| Crystal | Space group | System | Functional | Remark | Result | lab value |
|---|---|---|---|---|---|---|
| AlAuGe₂Sc₂ | Pmm2 | - | PBEsol | - | cell volume per atom 17.6 Å³/atom | - |
| CrO₉W₂ | P-3m1 | - | PBEsol | - | ρ 5.996 g cm⁻³; average nearest-neighbour interatomic distance 1.843 angstrom; lattice constant a 5.276 angstrom; unit-cell parameter c 6.474 angstrom; average distance from the Cr site to its 6 nearest neighbors 1.803 angstrom | - |
| cubic cesium germanium bromide | Pm-3m | - | PBEsol+D3 | - | cell volume per atom 32.2 Å³/atom | - |
| MoReS₄ | P-6m2 | - | LDA | - | density of electronic states g(E) within roughly 0.2 eV on either side of the Fermi level 0.610 states/eV per atom | - |
| GeSe (germanium selenide) | - | nanosheet | r2SCAN | - | lowest optical phonon frequency at Γ (imaginary shown as negative) 188.6 cm-1 | - |
| GeMo₂Si₇W₂ | P4mm | +1.2% biaxial strain in the (001) plane | r2SCAN | - | density of electronic states g(E) within roughly 0.4 eV on either side of the Fermi level 0.097 states/eV per atom; E_strained − E_unstrained 5.848 meV per atom; mean in-plane stress σ_∥ (positive = tensile) 5.758 GPa | - |
| GePt₃RuSi₃ | Pm | at 16 GPa | PET-OMat-S (machine-learned potential) | - | cell volume per atom 14.2 Å³/atom | - |
| CaZrPt4 | F-43m | on the lattice of BaZrPt4 | PBE | - | calculated VBM–CBM gap 0.00 eV | - |
| TiPtAl2 | Fm-3m | - | LAK | - | density of electronic states g(E) within roughly 0.2 eV on either side of the Fermi level 0.394 states/eV per atom; average band velocity magnitude at E_F 4.924 10⁵ m/s; electron spin polarization in an energy window around E_F 78.49 %; maximum spin magnetic moment on a single atom 1.582 Bohr magnetons | - |
| Mo₂N₃Ta | P-6m2 | - | r2SCAN | - | cell volume per atom 10.2 Å³/atom | - |
| As₄Sr₃ | Fdd2 | - | MACE-MPA-0 (machine-learned potential) | - | cell volume per atom 28.8 Å³/atom | volume = 28.30 Å³/atom (diffraction) |
| Hg₂STe | P-4m2 | - | LDA | - | cell volume per atom 29.1 Å³/atom | - |
| 3R-molybdenum disulfide | - | at 4 GPa | GFN1-xTB (tight binding) | doubtful: it relaxed to a cell whose proportions differ from the given one's by over 8% | cell volume per atom 16.7 Å³/atom | MoS2 (R3m) at ambient pressure: volume = 17.61 Å³/atom (diffraction) |
| N₂TiW | P-6m2 | at 4 GPa | LDA+SOC | - | average band velocity magnitude at E_F 2.291 10⁵ m/s | - |
| CaMgGe | F-43m | - | HSEsol | - | calculated VBM–CBM gap 1.08 eV | - |
| CuAu-I AlAs₂Ga | - | -1% biaxial strain in the (001) plane | GFN1-xTB (tight binding) | - | lowest optical phonon frequency at Γ (imaginary shown as negative) 53.86 cm-1 | - |